{"formula": "Mg2CdZnO4", "sg": "Pm", "case": "+1.12% shear strain between [001] and [010]", "xc": "DFT (PBEsol)", "electron band mass [mₑ]": 0.22}
{"formula": "W₂ZnCdO₈", "sg": "#3", "xc": "mBJ", "calculated band-gap energy [eV]": 3.9}
{"formula": "Ti₃GeO₈", "sg": "#156", "xc": "optB88-vdW", "calculated band-gap energy [eV]": 3.4}
{"formula": "VPtNi", "sg": "Pmmm", "case": "+1.5% biaxial strain in the (001) plane", "xc": "DFT (PBEsol)", "volume [A^3/atom]": 13}
{"formula": "AlGaBN₃", "sg": "#156", "case": "9 GPa", "xc": "DFT (r2SCAN)", "directional harmonic mean hole mass ⟨1/m_h*⟩⁻¹ [mₑ]": 0.584}
{"formula": "titanium (Ti)", "sg": "#225", "xc": "DFT (PBE)", "B_0 [GPa]": 107, "lab value": "Ti (P63/mmc): bulk modulus 108 GPa (polycrystal, 293 K)"}
{"formula": "Sr₃O₂Se", "sg": "#164", "xc": "DFT (PBEsol)", "static relative permittivity": 20}
{"formula": "In₈Te₂Se₅S", "case": "free-standing 2D crystal, uniaxially strained in-plane by +3%, normal to a shortest lattice vector, remaining dimensions unchanged", "xc": "HSE06@PBE", "ionization potential [eV]": 6.2}
{"formula": "Au₂Cs₂I₃Cl₃", "sg": "#42", "xc": "DFT (PBE)", "electron band mass [mₑ]": 0.41}
{"formula": "NbTaK₂O₆", "sg": "#225", "xc": "GW (G₀W₀@PBE)", "calculated E_g (direct) [eV]": 2.926}
{"formula": "ReMoS₄", "case": "free-standing 2D crystal, biaxial strain ε_∥ = +3%", "xc": "PET-OMAD-S (machine-learned potential)", "remark": "without LO-TO splitting", "highest-frequency Γ mode without LO–TO splitting [cm⁻¹]": 404}
{"formula": "2H-tungsten telluride", "xc": "PBEsol0", "calculated band-gap energy [eV]": 1.9, "lab value": "WTe2 (1T' monolayer, Pmn21): band gap 0.06 eV (monolayer, film, doped, ARPES)"}
{"formula": "B1 indium(III) nitride", "xc": "MACE-MPA-0 (machine-learned potential)", "θ_D^el [K]": 475.9, "lab value": "InN (P63mc): Debye temperature 660 K (calorimetric, fit over narrow temperature range, heat capacity Debye fit)"}
{"formula": "SnZnEu", "sg": "#71", "xc": "r2SCAN+D3(BJ)", "magnetic moment [μB per atom]": 2.4}
{"formula": "ZrHfGe₂O₈", "sg": "#3", "case": "+1% biaxial strain in (100), no Poisson relaxation", "xc": "DFT (PBEsol)", "calculated band-gap energy [eV]": 3.4}
{"formula": "Co₄MnLi₅O₁₀", "sg": "#12", "xc": "PBE+U", "formation enthalpy [eV atom⁻¹]": -1.8}
{"formula": "monoclinic potassium hexachlorotellurate", "xc": "DFT-LDA", "electron band mass [mₑ]": 1.00}
{"formula": "RhPtAl2", "sg": "C2/m", "xc": "PET-OMat-S (machine-learned potential)", "volume [A^3/atom]": 15}
{"formula": "SrAg4AsSb", "sg": "R3m", "case": "-2.4% uniaxial strain along [0001], other dimensions held", "xc": "DFT (PBEsol)", "average DOS within approximately ±0.2 eV of the Fermi level [states/eV per atom]": 0.148, "E_strained − E_unstrained [meV per atom]": 3.498, "tension-positive uniaxial stress [GPa]": -2.202}
{"formula": "cadmium metastannate (CdSnO₃)", "sg": "#8", "xc": "DFT (PBEsol)", "minimum distance from Sn to any other atom [Å]": 1.993}
{"formula": "nickel germanate (Ni₂GeO₄)", "sg": "#227", "case": "ferromagnetic order", "xc": "DFT (PBEsol)", "magnetic moment [μB per atom]": 0.6}
{"formula": "corundum-type Ta₂Mg₄O₉", "case": "+2.4% biaxial strain in (11-20), no Poisson relaxation", "xc": "DFT (r2SCAN)", "remark": "doubtful", "directional harmonic mean hole mass ⟨1/m_h*⟩⁻¹ [mₑ]": 1.288}
{"formula": "Mg₃S₂Se", "sg": "#146", "xc": "PBE+D3", "directional harmonic mean hole mass ⟨1/m_h*⟩⁻¹ [mₑ]": 0.649}
{"formula": "In2AlP3", "sg": "P3m1", "case": "+2% biaxial strain in the (11-20) plane", "xc": "DFT (PBE)", "remark": "doubtful", "static relative permittivity": 14}